Calculated properties

1. (100) IrMgZn2 surface (I4/mmm, No. 139), 5.7-Å-thick slab: DFT-HSE06 theoretical band gap 0.00 eV
2. Ag2GeS3 (Cc): DFT-r2SCAN mean electron effective mass 0.16 electron masses
3. Cu2CdSiS2Se2 (C2): evGW0@r2SCAN theoretical widest gap near the Fermi level 1.351 eV, theoretical gap between filled and empty levels 1.351 eV
4. Al3La4O10 (I4/mmm, No. 139): DFT-PBEsol elastic constant C33 309.2 GPa, elastic constant C44 113.1 GPa, Poisson's ratio (Hill average) 0.268
5. CN3V2W2 (Fmm2, No. 42), neutral W vacancy, 24-atom host supercell: OFR2 density of states within about 0.4 eV of the Fermi level 0.296 states/eV per atom, spin polarisation near the Fermi level 10.30 %, net spin moment of the cell 1.647 μB, largest spin moment on one atom 0.599 μB
6. As3In5P2 (C2, No. 5): DFT-HSE06 lattice constant a 13.46 Å, lattice constant b 6.024 Å, lattice constant c 9.522 Å, density 5.232 g/cm³, mean distance to the nearest neighbour 2.585 Å, β of the conventional cell 135.0 °
7. Hf2Se6Ta (R-3, No. 148), sheet, 2-layer stack: rVV10 density of states within about 0.2 eV of the Fermi level 0.438 states/eV per atom
8. AgF4Li3Pb4Te4 (I-42m, No. 121): DFT-HSE06 formation energy -1.32 eV per atom
9. (100) BaCa surface (P4/nmm, No. 129), 9.3-Å-thick slab: r2SCAN+SOC (remark: doubtful: it includes the strain energy of another functional's geometry) surface energy 0.41 J/m²
10. (100) Mn2Pt5Zn surface (Pbam, No. 55), 10.9-Å-thick slab: DFT-HSE06 net magnetic moment 1.23 μB per atom
11. W3GaAl3Ge2 (C2), (001) surface, 6.7 Å film: r2SCAN+SOC theoretical band gap 0.00 eV
12. Ge3Sn2 (C2, No. 5), Sb incorporated on the Sn sublattice (next to 2 Ge and 2 Sn), 1 of 12 replaced: DFT-r2SCAN density of states within about 0.4 eV of the Fermi level 0.177 states/eV per atom
13. FePt12V3 (P4/mmm, No. 123), Au incorporated on the Pt sublattice (site 2 of 5), x_Au = 8.33%: DFT-HSE06 density of states within about 0.4 eV of the Fermi level 0.457 states/eV per atom, spin polarisation near the Fermi level 10.63 %, net spin moment of the cell 9.115 μB, largest spin moment on one atom 3.687 μB
14. AgCu3Ni2Sn2 (R-3m, No. 166): DFT-HSE06 (remark: doubtful: it includes the strain energy of another functional's geometry) formation energy -0.07 eV per atom
15. Ag5Au6In, (001) film, thickness ≈ 12 Å, indexed as {110} in the underlying tetragonal cell, Pd substituted for the outermost Au: DFT-r2SCAN work function 4.44 eV
16. (110) Ru2WZn surface (P4/mmm, No. 123), 6.5-Å-thick slab: r2SCAN+D3(BJ)-ATM work function 4.92 eV
17. In5P2S3Sb (Pmm2, No. 25): DFT-r2SCAN formation energy -0.47 eV per atom
18. CuGa2Te4 (P-42m, No. 111), neutral Ga-on-Cu antisite defect, 28-atom host supercell: BEEF-vdW density of states within about 0.4 eV of the Fermi level 0.352 states/eV per atom
19. alpha-cristobalite O2Si: r2SCAN+D4 volume 13.7 Å³ per atom [lab value: volume 14.35 Å³/atom (diffraction)]
20. As5GeSc8 (I-4, No. 82): rMS-RPBEl density of states within about 0.4 eV of the Fermi level 0.846 states/eV per atom
21. Ge4VW (P4/mmm, No. 123): PBEsol+DMFT largest lasting moment of a d shell in the paramagnet 0.271 μB, largest instantaneous moment of a d shell 1.876 μB, mass enhancement of the quasiparticles 1.160
22. (010) MoNbP3Ta surface (Amm2, No. 38), 4.9-Å-thick slab: DFT-r2SCAN (remark: doubtful: the cells may differ in a second way, such as a distortion that only some of them made, so their differences needn't come from the stated change) work function 4.43 eV
23. Cd2CuGaS4 (Cm, No. 8), neutral Cu vacancy, 32-atom supercell, referenced to the pure elements: r2SCAN+D4 formation energy 1.05 eV
24. (110) Ir3Ni surface (Pmmm, No. 47), 8.7-Å-thick slab: DFT-HSE06 work function 5.44 eV